First-principles data

crystal, space group, system, theory, result, experiment
ErGdMn12P7, P-6, -, PBE+U, lattice parameter along the a axis 9.287 Å; c-axis lattice parameter 3.600 Å, -
Tl2CdGeTe4, I-42m, -2% uniaxial deformation along [001], DFT-PBEsol, lattice parameter along the a axis 8.372 Å; c-axis lattice parameter 6.836 Å; density ρ 7.653 g/cm3; average nearest-neighbour interatomic distance 2.850 Å; distance from germanium to the closest atom in its first coordination shell 2.629 Å; distance from Ge to its farthest first-shell neighbor 2.629 Å, "unstrained Tl2CdGeTe4 (I-42m): a = 8.383, c = 7.077 Å (175 K, diffraction)"
indium gallium aluminum nitride (InGa2Al2N5), Cm, +2.4% uniaxial deformation along [001], DFT-PBEsol, lattice parameter along the a axis 16.66 Å; b-axis lattice constant 3.178 Å; c-axis lattice parameter 4.639 Å; density ρ 5.326 g/cm3; average nearest-neighbour interatomic distance 1.930 Å; distance from indium to the closest atom in its first coordination shell 2.124 Å, -
intermetallic W3Cu, Cmmm, under 4.5 GPa pressure, DFT-r2SCAN, lattice parameter along the a axis 3.212 Å; b-axis lattice constant 4.289 Å; c-axis lattice parameter 8.564 Å; density ρ 17.31 g/cm3; average nearest-neighbour interatomic distance 2.621 Å; average distance from the Cu site to its 14 nearest neighbors 2.815 Å, -
SiSb, P-6m2, -, DFT-PBEsol, lattice parameter along the a axis 3.115 Å; c-axis lattice parameter 5.070 Å; density ρ 5.840 g/cm3; average nearest-neighbour interatomic distance 3.108 Å; shortest interatomic distance involving Si 3.108 Å, -
ordered Ge1.5Si1.5N4, P-6, under biaxial strain of +2.4% in the (0001) plane, DFT-PBE, lattice parameter along the a axis 8.075 Å; c-axis lattice parameter 2.989 Å; density ρ 4.075 g/cm3; average nearest-neighbour interatomic distance 1.797 Å; distance from nitrogen to the closest atom in its first coordination shell 1.771 Å; distance from N to its farthest first-shell neighbor 1.905 Å, -
ordered Ga0.5In1.5O3, Pm, -, DFT-PBEsol, lattice parameter along the a axis 5.913 Å; b-axis lattice constant 3.401 Å; c-axis lattice parameter 6.511 Å; density ρ 6.787 g/cm3; average nearest-neighbour interatomic distance 2.032 Å; angle β between the conventional lattice vectors a and c 107.6 °, -
orthorhombic perovskite barium metatitanate, -, +1.5% uniaxial deformation along [010], DFT-PBEsol, lattice parameter along the a axis 3.938 Å; b-axis lattice constant 5.769 Å; c-axis lattice parameter 5.720 Å; density ρ 5.959 g/cm3; average nearest-neighbour interatomic distance 2.062 Å; distance from oxygen to the closest atom in its first coordination shell 1.860 Å, "BaTiO3 (Amm2): a = 3.99, b = 5.669, c = 5.682 Å (diffraction, on the paper's own axes); unstrained BaTiO3 (P4mm): density 6.02 g/cm³ (300 K)"
ordered Mg0.5Zn0.5O, P-4m2, under biaxial strain of -1% in the (001) plane, DFT-PBE, lattice parameter along the a axis 3.251 Å; c-axis lattice parameter 4.618 Å; density ρ 4.139 g/cm3; average nearest-neighbour interatomic distance 1.987 Å; distance from oxygen to the closest atom in its first coordination shell 1.980 Å; distance from O to its farthest first-shell neighbor 2.008 Å, -
sodium chromium nickel oxide (Na2CrNiO4), Imma, -, PBE+U, lattice parameter along the a axis 6.067 Å; b-axis lattice constant 6.306 Å; c-axis lattice parameter 8.742 Å, -
TaMoSe2Te2, P-6m2, +2.4% uniaxial strain along [1-100], rev-vdW-DF2, lattice parameter along the a axis 3.543 Å; c-axis lattice parameter 13.36 Å; density ρ 8.011 g/cm3; average nearest-neighbour interatomic distance 2.669 Å; distance from molybdenum to the closest atom in its first coordination shell 2.723 Å; distance from Mo to its farthest first-shell neighbor 2.740 Å, -
Ge5SiN8, Pm, at 10 GPa, DFT-PBE, lattice parameter along the a axis 7.929 Å; b-axis lattice constant 3.046 Å; c-axis lattice parameter 7.950 Å; density ρ 5.028 g/cm3; average nearest-neighbour interatomic distance 1.801 Å; distance from germanium to the closest atom in its first coordination shell 1.819 Å, -
zirconium iron germanide (Zr2Fe3Ge), P63/mmc, under biaxial strain of -3.6% in the (0001) plane, DFT (LDA), lattice parameter along the a axis 4.736 Å; c-axis lattice parameter 8.163 Å; density ρ 8.851 g/cm3; average nearest-neighbour interatomic distance 2.494 Å; distance from germanium to the closest atom in its first coordination shell 2.478 Å; distance from Ge to its farthest first-shell neighbor 2.478 Å, "unstrained Zr2Fe3Ge (MgZn2 type, P63/mmc): a = 5.02, c = 8.169 Å"
Li4TaBiNb2O12, R3, +3% uniaxial deformation along [0001], DFT-PBEsol, lattice parameter along the a axis 5.134 Å; c-axis lattice parameter 28.64 Å; density ρ 6.063 g/cm3; average nearest-neighbour interatomic distance 1.951 Å; distance from lithium to the closest atom in its first coordination shell 1.958 Å; distance from Li to its farthest first-shell neighbor 2.256 Å, -
magnesium germanium nitride, R3m, under biaxial strain of -1% in the (0001) plane, DFT-PBE, lattice parameter along the a axis 3.202 Å; c-axis lattice parameter 16.39 Å; density ρ 4.277 g/cm3; average nearest-neighbour interatomic distance 1.885 Å; distance from magnesium to the closest atom in its first coordination shell 1.997 Å; distance from Mg to its farthest first-shell neighbor 2.163 Å, "unstrained MgGeN2 (Pna21): density 4.41 g/cm³ (X-ray density, X-ray powder diffraction)"
CdB2HfO6, R-3, under biaxial strain of +0.8% in the (0001) plane, DFT-PBEsol, lattice parameter along the a axis 4.939 Å; c-axis lattice parameter 15.43 Å; density ρ 6.243 g/cm3; average nearest-neighbour interatomic distance 1.549 Å; distance from cadmium to the closest atom in its first coordination shell 2.332 Å; distance from Cd to its farthest first-shell neighbor 2.332 Å, -